| formula | space group | experimental value | theory | volume [Å³/atom] |
|---|---|---|---|---|
| Fr₂NaScI₆ | Fm3̄m | - | r2SCAN+rVV10 | 42.3 |
| Ni8As2P | C2/m | - | r2SCAN meta-GGA | 11.4 |
| C₁₅H₁₄BrNO | C2 | - | r2SCAN+rVV10 | 9.9 |
| PaCm4O10 | I4/mmm | - | r2SCAN meta-GGA | 13.3 |
| BaAg2IrF8 | P2/m | - | r2SCAN meta-GGA | 15.7 |
| Mg3AsN | P4/mbm | - | r2SCAN meta-GGA | 14.9 |
| Cs2ReBr5Cl | I4mm | - | r2SCAN+rVV10 | 32.9 |
| Ba₂Cd₂As₂O | P6₃/mmc | - | r2SCAN+rVV10 | 25.5 |
| Mn3NpO6F2 | C2/m | - | r2SCAN+U | 12.3 |
| TlTbTe₂ | R3̄m | - | r2SCAN+rVV10 | 34.1 |
| RbKReF₆ | P3̄1c | - | r2SCAN meta-GGA | 17.8 |
| C₅H₁₀ClN₃ | P2₁2₁2₁ | volume 9.40 Å³/atom (100 K, diffraction) | r2SCAN+rVV10 | 9.1 |
| La₂Pt₉In | Cmmm | - | r2SCAN meta-GGA | 19.1 |
| ScPd2 | Pnma | - | r2SCAN meta-GGA | 16.4 |
| Mg₃Zn₂Ga | Cmmm | - | r2SCAN meta-GGA | 17.8 |
| CaPd₂In₇ | I4/mmm | - | r2SCAN meta-GGA | 23.2 |
| La₂MgTiO₆ | C2/m | La2MgTiO6 (P21/c): volume 12.10 Å³/atom (diffraction) | r2SCAN meta-GGA | 12.2 |
| Hf₃NbS₈ | R3̄m | - | r2SCAN+rVV10 | 22.1 |
| C14 Laves phase TiFe₂ | P6₃/mmc | volume 12.89 Å³/atom (diffraction) | r2SCAN meta-GGA | 13.3 |
| CaMnAl₄ | Pmma | - | r2SCAN meta-GGA | 18.3 |
| La₂HfCo₉ | R3̄m | - | r2SCAN meta-GGA | 14.8 |
| CrTi₂Te₆ | C2/m | - | r2SCAN+rVV10 | 27.0 |
| K₄HCl₃ | Cmmm | - | r2SCAN+rVV10 | 28.8 |
| C₁₆H₂₄Br₂O₈ | P1̄ | - | r2SCAN+rVV10 | 9.4 |